TlPd5As (P4/mmm): calculated and measured properties

Lattice constant a
- expt.: 4.001 Å (powder XRD)
- calculated, r²SCAN: 4.037 Å

Lattice constant c
- expt.: 7.043 Å (powder XRD)
- calculated, r²SCAN: 7.116 Å